Calculated properties

Crystal	Symmetry	Case	Method	Remark	Result	experimental value
Ga$_2$Sc$_2$YN$_5$	R$\bar{3}$m, No. 166	-	r2SCAN meta-GGA	-	lowest optical phonon at the zone centre (negative if imaginary) 80.55 cm⁻¹; lattice thermal conductivity across the c axis at 300 K 5.819 W/(m K)	-
ordered Cd$_{0.5}$Mg$_{0.5}$Se	P4/mmm, No. 123	fixed CdMgS$_2$ cell	HSE06 hybrid DFT	without LO-TO splitting	highest zone-center phonon frequency 250 cm-1	-
ordered In$_{0.75}$Al$_{0.25}$N	P$\bar{4}$3m, No. 215	(001) biaxial strain, ε = +2%	r2SCAN meta-GGA	-	calculated smallest direct gap 0.757 eV	-
Li$_2$TeSeO$_6$F$_2$	Cm, No. 8	-	rVV10	-	bulk modulus 20 GPa	-
CdYCsSe$_3$	Cmcm, No. 63	-	DFT (PBEsol)	-	volume 31 Å³/atom	volume 30.91 Å³/atom (153 K, diffraction)
Al$_4$Co$_4$SiGe$_3$	I4mm, No. 107	-	SevenNet-l3i5 (machine-learned potential)	-	transverse speed of sound in a polycrystal 2.358 km/s; elastic Debye temperature 328.0 K	-
MoLi$_3$O$_3$F$_3$	R3, No. 146	-	r2SCAN meta-GGA	-	lowest optical phonon at the zone centre (negative if imaginary) 162.4 cm⁻¹; mean electronic relative permittivity 2.846; long-wavelength refractive index (mean over directions) 1.687; birefringence (extraordinary less ordinary index) -0.135	-
ordered W$_{2.5}$Mo$_{0.5}$Al	P$\bar{4}$m2, No. 115	-	mBEEF	-	volume 15 Å³/atom	-
thortveitite-type In$_2$Si$_2$O$_7$	-	+1% [001] uniaxial strain	optB86b-vdW	-	calculated band gap 2.8 eV	-
Ca$_2$BaSb$_2$	P$\bar{3}$m1, No. 164	-	SCAN	-	calculated smallest direct gap 1.811 eV	-
YWO4	C2/c	-	r2SCAN meta-GGA	-	mean distance from W to its 6 nearest neighbours 2.003 Å	-
CuKCl$_2$	I$\bar{4}$2d, No. 122	(001) biaxial strain, ε = -1.5%	DFT (PBEsol)	without LO-TO splitting	highest zone-center phonon frequency 278 cm-1	-